DFT results

Calculations on MgZrSb2 (R-3m, no. 166) with PBEsol yield a density of states N(E) averaged over approximately EF ± 0.2 eV of 0.367 states/eV per atom and an average Fermi velocity of 5.536 10⁵ m/s.

With r2SCAN, we obtain for the (110) surface of Hf4ZrC5 (C2/m) (12.3 Å film) a density of states N(E) averaged over approximately EF ± 0.2 eV of 0.166 states/eV per atom.

With PBEsol, we obtain for a (110)-oriented film of NaBi (about 12 Å thick ({100} on the underlying cubic axes), with Li for the outermost Na) (remark: doubtful) a density of states N(E) averaged over approximately EF ± 0.2 eV of 0.613 states/eV per atom.

Calculations on the (10-10) surface plane of Hf2CN (P-3m1, no. 164) (8.2 Å film) with PBE yield a density of states N(E) averaged over approximately EF ± 0.2 eV of 0.580 states/eV per atom.

Calculations on the (001) surface plane of C49 ZrSi2 (9.1 Å film) with r2SCAN (remark: doubtful) yield a density of states N(E) averaged over approximately EF ± 0.2 eV of 0.312 states/eV per atom.

Calculations on FeNiB (Ima2, no. 46) with r2SCAN yield a density of states N(E) averaged over approximately EF ± 0.2 eV of 0.535 states/eV per atom, a spin polarisation of the electronic states near the Fermi level of -59.89 % and a largest local spin magnetic moment μ_spin of 2.441 μ_B.

Calculations on the (100) surface plane of V2Al5 (P4/mbm, no. 127) (13.4 Å film) with revPBE yield a density of states N(E) averaged over approximately EF ± 0.2 eV of 0.855 states/eV per atom.

Calculations on a (110) film of YCu (about 7 Å thick, with Zn for the outermost Y) with PBEsol yield a density of states N(E) averaged over approximately EF ± 0.2 eV of 0.631 states/eV per atom.

Calculations on the (010) surface plane of WGeSi (Cm, no. 8) (6.9 Å film) with PBEsol yield a density of states N(E) averaged over approximately EF ± 0.2 eV of 0.682 states/eV per atom.

Calculations on the (10-10) surface plane of sederholmite (NiSe) (6.3 Å film) with PW91 yield a density of states N(E) averaged over approximately EF ± 0.2 eV of 0.825 states/eV per atom.

With PBEsol, we obtain for a (100)-oriented film of HgIn2 (about 9 Å thick, with Au for the outermost Hg) (remark: doubtful) a density of states N(E) averaged over approximately EF ± 0.2 eV of 0.481 states/eV per atom.

As measured, VMn2Al (Fm-3m) has an ordered moment of 1.5 μB (for Mn, give or take 0.3, by neutron diffraction). With r²SCAN+rVV10, we obtain for Heusler VMn2Al (remark: doubtful) a density of states N(E) averaged over approximately EF ± 0.2 eV of 0.527 states/eV per atom, an average Fermi velocity of 3.423 10⁵ m/s, a spin polarisation of the electronic states near the Fermi level of 11.18 % and a largest local spin magnetic moment μ_spin of 2.911 μ_B.

With PBE, we obtain for the (100) surface plane of FeB-type ZrGe (3.5 Å film) a density of states N(E) averaged over approximately EF ± 0.2 eV of 0.879 states/eV per atom.

With PBEsol, we obtain for the (001) surface plane of Ru2Rh (Cmcm, no. 63) (8.5 Å film) a density of states N(E) averaged over approximately EF ± 0.2 eV of 1.261 states/eV per atom.

With PBEsol, we obtain for the (100) surface plane of Ni2CuSn (Ama2, no. 40) (8.5 Å film) a density of states N(E) averaged over approximately EF ± 0.2 eV of 0.661 states/eV per atom.

Calculations on fcc Li with PW91 yield a density of states N(E) averaged over approximately EF ± 0.2 eV of 0.494 states/eV per atom and an average Fermi velocity of 7.972 10⁵ m/s.

With vdW-DF-C09, we obtain for a (110)-oriented film of MnNi2Si (about 8 Å thick) a density of states N(E) averaged over approximately EF ± 0.2 eV of 0.600 states/eV per atom, a spin polarisation of the electronic states near the Fermi level of -8.80 % and a largest local spin magnetic moment μ_spin of 3.835 μ_B.

With RPBE, we obtain for the (010) surface plane of PtPdSi2 (Pmc2_1, no. 26) (18.0 Å film) a density of states N(E) averaged over approximately EF ± 0.2 eV of 0.417 states/eV per atom.

Calculations on the (11-20) surface of NiFe (P-6m2) (7.4 Å film) with PBEsol (remark: doubtful) yield a density of states N(E) averaged over approximately EF ± 0.2 eV of 1.065 states/eV per atom and a spin polarisation of the electronic states near the Fermi level of -68.46 %.

Calculations on the (001) surface plane of PdAu2 (I4/mmm, no. 139) (11.8 Å film) with PBE yield a density of states N(E) averaged over approximately EF ± 0.2 eV of 0.442 states/eV per atom.

Calculations on Ti2HfCN2 (Imm2, no. 44) with LDA yield a density of states N(E) averaged over approximately EF ± 0.2 eV of 0.376 states/eV per atom.

Calculations on a (001) film of MoNi (about 11 Å thick ({001} on the underlying tetragonal axes), with W for the outermost Mo) with r2SCAN yield a density of states N(E) averaged over approximately EF ± 0.2 eV of 0.903 states/eV per atom, a spin polarisation of the electronic states near the Fermi level of 1.65 % and a largest local spin magnetic moment μ_spin of 0.842 μ_B.

Calculations on the (100) surface plane of LaAuAl3 (I4mm, no. 107) (8.7 Å film) with PBEsol yield a density of states N(E) averaged over approximately EF ± 0.2 eV of 0.654 states/eV per atom.

With LDA (VWN), we obtain for the (10-10) surface plane of SiAl2 (P-3m1, no. 164) (17.2 Å film) a density of states N(E) averaged over approximately EF ± 0.2 eV of 0.394 states/eV per atom.

Calculations on a sheet of NbO2 (P63/mmc) (1 layer) with LDA yield a density of states N(E) averaged over approximately EF ± 0.2 eV of 0.721 states/eV per atom.

Calculations on the (001) surface of B20 MnSi (P213) (8.9 Å film) with PBEsol yield a density of states N(E) averaged over approximately EF ± 0.2 eV of 0.567 states/eV per atom, a spin polarisation of the electronic states near the Fermi level of -37.93 % and a largest local spin magnetic moment μ_spin of 2.708 μ_B.

With revPBE+D3(BJ), we obtain for a two-dimensional (2D) nanosheet of CuSnO2 (P4mm, no. 99) (1 layer) a density of states N(E) averaged over approximately EF ± 0.2 eV of 0.240 states/eV per atom.

Calculations on LiYAlSi2 (Imm2, no. 44) with PBEsol yield a density of states N(E) averaged over approximately EF ± 0.2 eV of 0.471 states/eV per atom.

With r2SCAN, we obtain for the (10-10) surface plane of Au5CuSn6 (P-3m1, no. 164) (7.5 Å film) a density of states N(E) averaged over approximately EF ± 0.2 eV of 0.537 states/eV per atom.

With PBEsol, we obtain for the (001) surface plane of rocksalt ZrN (9.1 Å film) a density of states N(E) averaged over approximately EF ± 0.2 eV of 0.441 states/eV per atom.

Calculations on the (100) surface plane of LaSbTe (P4/nmm, no. 129) (4.4 Å film) with LDA (remark: doubtful) yield a density of states N(E) averaged over approximately EF ± 0.2 eV of 0.223 states/eV per atom.

Calculations on the (010) surface plane of TiNbSiGe (Cm, no. 8) (9.1 Å film) with PBE yield a density of states N(E) averaged over approximately EF ± 0.2 eV of 0.543 states/eV per atom.